Simulation summary

C15 ScIr<sub>2</sub> (Fd-3m) | PBEsol | calculated band gap: 0.00 eV [observed: band gap = 0 eV (a metal, no gap)]
Mg3ZnPb2S4Se2 (P1) | HSE06 | calculated band gap: 2.56 eV
monoclinic TaNb<sub>2</sub>Mo<sub>3</sub> (P2/m), biaxial ε<sub>∥</sub> = -1%, (001) plane | PET-MAD-S 1.6 (machine-learned potential) | average volume per atom: 16.6 Å³/atom
ZrSeTe (P1) | r2SCAN+D3(BJ) | cell length a: 7.554 angstrom | b-axis lattice constant: 7.657 angstrom | length of lattice vector c: 7.761 angstrom | ρ: 5.794 g/cm3 | average nearest-neighbor distance: 2.751 angstrom | minimum pair distance r<sub>min</sub> around Zr sites: 2.666 angstrom
rhombohedral NiAlAsSe (R3m) | PBEsol | formation enthalpy: -0.25 eV atom⁻¹
monoclinic InCr<sub>5</sub>S<sub>8</sub> (C2/m) | HSE06 | largest local spin magnetic moment μ<sub>spin</sub>: 3.034 Bohr magnetons
orthorhombic La<sub>2</sub>SbSe (Imma) | AM05 | calculated band gap: 0.00 eV
CaAl2S4 (I422) | r2SCAN (remark: doubtful) | electron effective mass m*: 0.56 m0
rhombohedral MnCr<sub>2</sub>GeS<sub>6</sub> (R3), ordered, space group R3, 100% unlike pairs | PBEsol | density of states N(E) averaged over approximately E<sub>F</sub> ± 0.4 eV: 0.462 states/eV per atom | DOS spin polarization near E<sub>F</sub>: -58.40 % | largest local spin magnetic moment μ<sub>spin</sub>: 2.567 Bohr magnetons
orthorhombic LuGeSi (Cmcm) | r2SCAN | density of states N(E) averaged over approximately E<sub>F</sub> ± 0.2 eV: 0.362 states/eV per atom | G<sub>VRH</sub>: 59.62 GPa | aggregate Young's modulus Y (VRH): 144.7 GPa | Hill-averaged Poisson ratio: 0.214 | speed of sound (longitudinal, polycrystalline): 4.546 km/s | v<sub>t</sub> (polycrystal): 2.743 km/s
rhombohedral NbSnPtTe<sub>6</sub> (R3), biaxial ε<sub>∥</sub> = +2%, (0001) plane | v2-sregTM | density of states N(E) averaged over approximately E<sub>F</sub> ± 0.2 eV: 0.447 states/eV per atom
HfMnCoRh (F-43m), +1% uniaxial strain along [001] | PBEsol | calculated band gap: 0.00 eV
monoclinic Y<sub>5</sub>Nb<sub>2</sub>O<sub>12</sub> (C2/m), biaxial ε<sub>∥</sub> = -1%, (001) plane | PBEsol | density of states N(E) averaged over approximately E<sub>F</sub> ± 0.4 eV: 0.072 states/eV per atom | E<sub>strained</sub> − E<sub>unstrained</sub>: 2.705 meV/atom | mean biaxial stress (tension positive): -3.092 GPa
orthorhombic TaCu<sub>6</sub>Al<sub>5</sub> (Cmmm), +2.4% (001) biaxial strain, out-of-plane dimension fixed | vdW-DF-cx | density of states N(E) averaged over approximately E<sub>F</sub> ± 0.4 eV: 0.405 states/eV per atom
tetragonal MnNi<sub>3</sub> (I4/mmm) | MACE-MPA-0 (machine-learned potential) | average volume per atom: 11.5 Å³/atom [observed: MnNi3 (Pm-3m): volume = 11.60 Å³/atom (diffraction)]
monoclinic Ga<sub>2</sub>Si<sub>2</sub>S<sub>5</sub>O (Cm) | r2SCAN+D3(BJ)-ATM | average volume per atom: 18.0 Å³/atom